Calculated properties

scandium indium nitride (Sc4In3N7) (#12) (ε_[010] = +2%, uniaxial) was studied in PBE, where its calculated minimum direct band gap equals 1.670 eV.
Within HSE06, yttrium scandium gallium nitride (YScGaN3) (#156) is found to have a calculated minimum direct band gap of 2.929 eV.
Within GW (G0W0 from PBEsol), MgB2C2 (P-3m1) is found to have a calculated minimum direct band gap of 3.743 eV.
cadmium metasilicate (#31) (pressure: 2 GPa) was studied in MS2, where its calculated minimum direct band gap equals 1.966 eV. In the lab, CdSiO3 (P21/c) at ambient pressure shows a band gap of 5.1 eV (powder, 10 K, synchrotron UV-VUV luminescence excitation edge).
Within HSE06@PBE, SnGe3O8 (#65) (ε_[010] = -2.4%, uniaxial) is found to have a calculated minimum direct band gap of 3.110 eV.
Within PBEsol+D3(BJ), gallium aluminum arsenide (GaAlAs2) (#8) is found to have a calculated minimum direct band gap of 0.841 eV.
Within GLLB-SC, Ga3AsP2O12 (#5) ((100) in-plane biaxial strain of +1.6%) is found to have a calculated minimum direct band gap of 7.095 eV.
Within PBEsol, defect chalcopyrite ZnGa2S4 (I-4) (+1% uniaxial strain along [100]) is found to have a calculated minimum direct band gap of 2.334 eV.